First-principles data

With PET-OMAD-S (machine-learned potential), we obtain for HfC (hafnium(IV) carbide) (P63mc) a volume of 16 Å³/atom. With DFT (PBE), we obtain for ZnNi2O4 (Imma) an energy of formation of -1.0 eV/atom. With MACE-MPA-0 (machine-learned potential), we obtain for HgLa2PbSi2 (Imm2) (remark: doubtful: it relaxed to a cell whose proportions differ from the given one's by over 8%) an energy of formation of -0.4 eV/atom. Calculations on N8Nb3Ti4Zr (R3m) with PET-OMAD-S (machine-learned potential) (remark: without LO-TO splitting) yield a top optical phonon of 613 cm-1. With DFT (PBEsol), we obtain for GeNb3Si3Ta (Pm) (uniaxial [001] strain of -1.2%) a volume of 16 Å³/atom. Calculations on AuCu3Sb4 (P2/m) with DFT (PBEsol) yield a volume of 20 Å³/atom. With DFT (PBEsol), we obtain for AlAs2NbTl (P-4m2) an energy of formation of -0.1 eV/atom. With SCAN, we obtain for Al2InGaO6 (R3) (+2% biaxial strain in the (0001) plane) a mean electron mass of 0.30 m_e. Calculations on Ga2Al3N5 (I-4m2) (at 6 GPa) with CHGNet 0.3.0 (machine-learned potential) yield a volume of 11 Å³/atom. With HSE06@PBE, we obtain for BaCdFP (P4/nmm) ((001)-plane biaxial strain: +4.5%) a calculated smallest direct gap of 1.458 eV. Calculations on CaY2CrO6 (R-3) with DFT (PBEsol) yield a density of 4.880 g/cm³, a mean distance to the nearest neighbour of 2.015 Å, a lattice constant a of 5.682 Å, a lattice constant c of 13.36 Å and a mean distance from the Y site to its 6 nearest neighbours of 2.296 Å. Calculations on willemite-II trisilicon tetranitride with PBE0@PBE yield a calculated smallest direct gap of 6.383 eV. Experimentally, Si3N4 (Fd-3m) has a band gap of 5.05 eV. With DFT (PBEsol), we obtain for CrPt3Si4 (R3) an energy of formation of -0.5 eV/atom. Calculations on In2Sb2SeTe5 (Pm) with MACE-MPA-0 (machine-learned potential) (remark: doubtful: it includes the strain energy of another functional's geometry) yield an energy of formation of -0.2 eV/atom. Calculations on beta-brass (CuZn) (Pm-3m) with DFT (r2SCAN) yield a volume of 13 Å³/atom. Experimentally, CuZn (Pm-3m) has a volume of 12.77 Å³/atom (diffraction). With DFT (PBEsol), we obtain for ZrSnSi2O8 (Immm) a hole mass (harmonic mean over directions) of 1.521 m_e.